crystal	space group	functional	remark	V/N [Å3/atom]	measured
ordered AlP₀.₅As₀.₅	Pca2₁, no. 29	r2SCAN	-	20.0	-
ordered Hg₀.₇₅Zn₀.₂₅Se	I4̄2m, no. 121	r2SCAN	-	27.8	-
SrNiTeO6	P312	HSE06	-	13.1	-
PtCu₆ intermetallic	R3̄, no. 148	MEAM (force field)	-	12.3	-
ordered Re₃Fe₃Al₀.₅Ga₁.₅	Fmm2, no. 42	PET-OMat-S (machine-learned potential)	-	13.6	-
Cu2SiTe3	Fdd2	PET-OMat-S+D3(BJ) (machine-learned potential)	-	25.4	-
scandium ruthenium selenide Sc₆RuSe₂	P6̄2m, no. 189	r2SCAN	-	20.1	-
Al₃As₃BiGa	R3m, no. 160	GFN1-xTB (tight binding)	-	25.7	-
nickel rhodium fluoride NiRhF₆	R3̄, no. 148	PET-OMat-S (machine-learned potential)	-	12.6	-
HfCl2Br2	P2/c	r2SCAN+D3(BJ)	doubtful: two programs disagree under rev-vdW-DF2	29.9	-
Au₅Cu intermetallic	P4/mmm, no. 123	PET-OMAD-S (machine-learned potential)	-	16.0	-
Sc4FeAl3	P4/mmm	SevenNet-0 (machine-learned potential)	-	18.6	-
PtNiAl₃ intermetallic	P3m1, no. 156	PBEsol	-	14.7	-
ordered Hf₀.₅Ti₀.₅Si₀.₅Ge₀.₅	P2₁/m, no. 11	r2SCAN	-	16.4	-
Fe₈In intermetallic	C2/m, no. 12	PET-OMat-S (machine-learned potential)	-	12.5	-
ordered Ga₀.₂Al₀.₈P₀.₄Sb₀.₅As₀.₁	C2, no. 5	MACE-MPA-0 (machine-learned potential)	-	25.1	-
iron nickel boride FeNiB	Ima2, no. 46	PET-OMat-S (machine-learned potential)	-	8.9	-
IrPt₄Pd₃ intermetallic	I4/mmm, no. 139	PET-OMat-S (machine-learned potential)	-	15.3	-
CdHg3Se2Te2	R3m	MACE-MPA-0 (machine-learned potential)	-	33.8	-
D019 Ir₃Mo	-	PBEsol	-	14.2	volume 14.29 Å³/atom (diffraction)
Li3Al2GaO6	Cm	PBEsol	-	10.3	-
TiMoTaC3	C2/m	PBEsol	-	10.3	-
Br₅STaTl₂	I4mm, no. 107	PET-MAD-S 1.6 (machine-learned potential)	-	31.0	-
Ac4CuAg3O4SeS3	Cm	r2SCAN	-	20.1	-
aluminum zirconium titanium oxide Al₄Zr₂TiO₁₂	R3̄, no. 148	HSE06	-	10.0	-
Nb₃MoCu₂Al₆ intermetallic	P3m1, no. 156	PET-OMat-S (machine-learned potential)	-	15.0	-
manganese iron tin fluoride MnFeSnF₆	C2, no. 5	r2SCAN	-	14.9	-
ordered MgSe₀.₂₅Te₀.₇₅	Amm2, no. 38	HSE06	-	31.7	-
indium tin bismuth antimonide In₂Sn₂BiSb	Pm, no. 6	r2SCAN	-	30.1	-
CP₂Sc₄	Pbam, no. 55	r2SCAN	-	17.9	-
EuSSe	Cm, no. 8	PBEsol	-	24.2	-
Hf5Fe4Pd	P4/mmm	PET-OMat-S (machine-learned potential)	-	16.0	-